Calculated properties

According to PET-OMAD-S (machine-learned potential), ScCdInO4 [R3m] (-3% (11-20) biaxial strain) has a mean atomic volume of 13.4 Å3/atom. According to PET-OMat-S (machine-learned potential), Rb2ScAgCl6 [P4/mmm] has a mean atomic volume of 29.6 Å3/atom. According to PBEsol, CoPdNi [P3m1] (-1.5% biaxial strain in the (11-20) plane) has a mean atomic volume of 11.8 Å3/atom. According to PBE, TaNbWC3 [Imm2] has a mean atomic volume of 11.0 Å3/atom. According to GFN1-xTB (tight binding), Si4Ge3C [P-43m] (-3% (001) biaxial strain) has a mean atomic volume of 18.9 Å3/atom. According to PET-OMAD-S (machine-learned potential), Hf6CoBi2 [P-62m] (-1.5% (0001) biaxial strain) has a mean atomic volume of 20.5 Å3/atom. At the PBE level, Pd3Bi2S2 [C2/m] shows a mean atomic volume of 21.8 Å3/atom. According to PBEsol, CuPt-ordered Ga0.5Al0.5As has a mean atomic volume of 23.3 Å3/atom. According to PBEsol+D3(BJ), zinc-blende aluminium arsenide [F-43m] has a mean atomic volume of 22.4 Å3/atom. In experiments on it, the volume is 22.67 Å³/atom (diffraction). According to rev-vdW-DF2, tetragonal Bi2Pd has a mean atomic volume of 24.8 Å3/atom. In the lab, it shows a volume of 24.46 Å³/atom (diffraction). At the PBE+D3(BJ) level, In5PAs4 [I-4] (-2% uniaxial strain along [100]) shows a mean atomic volume of 27.8 Å3/atom. According to PBEsol, cubic perovskite BZO has a mean atomic volume of 14.7 Å3/atom. Measurements on it find a volume of 14.73 Å³/atom (diffraction).